Computed values

PBE+D3(BJ) run on CaHBr in P4/nmm, +2% biaxial strain in the (001) plane finished: computed direct gap Eg,dir = 3.716 eV
PET-OMat-S (machine-learned potential) run on Ga3V2As3 in R32 finished: lowest q = 0 optical phonon frequency ν_opt (minus sign if imaginary) = 53.80 cm^-1
DFT-LDA run on Cu₃Ni in R-3m (remark: doubtful) finished: mean carrier speed at the Fermi energy = 5.510 10⁵ m/s
r2SCAN meta-GGA run on In₄NPAs₂ in I-4 finished: atomic volume = 24.0 Å³/atom
PET-OMat-S (machine-learned potential) run on ScInAl2N4 in P4/mmm finished: Voigt–Reuss–Hill shear modulus = 136.9 GPa, Young's modulus (Voigt–Reuss–Hill average) = 335.5 GPa, second-order elastic constant C11 = 418.2 GPa, second-order elastic constant C12 = 50.53 GPa, second-order elastic constant C13 = 143.9 GPa, second-order elastic constant C33 = 323.0 GPa
DFT (PBE) run on VCoN₂ in R-3m finished: mean density of states in a window of roughly ±0.2 eV centred on EF = 0.528 states/eV per atom, mean carrier speed at the Fermi energy = 2.664 10⁵ m/s, degree of spin polarisation around EF = 39.04 %, maximum atom-resolved spin moment = 1.051 μ_B
DFT (PBE) run on SnTiPb₂O₆ in P4/mmm (remark: doubtful) finished: me* = 0.75 m₀
DFT-LDA run on ordered ZnS₀.₇₅Se₀.₂₅ in P3m1, +1% uniaxial strain along [0001] finished: avg. transverse strain εT = -0.243 %
DFT (PBE) run on NbGe₂ in Fddd finished: Fermi-level density of states = 0.434 states/eV per atom
DFT (PBE) run on RuTiW₂O₈ in Pm, +0.5% biaxial strain in the (001) plane finished: longest center-to-vertex distance in the W coordination polyhedron = 2.082 Å, lattice strain perpendicular to the (001) planes = -0.600 %
revTPSS run on NbN in P6₃mc finished: mean density of states in a window of roughly ±0.2 eV centred on EF = 0.279 states/eV per atom, mean carrier speed at the Fermi energy = 2.924 10⁵ m/s
DFT-LDA run on wurtzite CdTe in P6₃mc finished: atomic volume = 32.6 Å³/atom; vs experimental value: CdTe (F-43m): volume 34.01 Å³/atom (diffraction)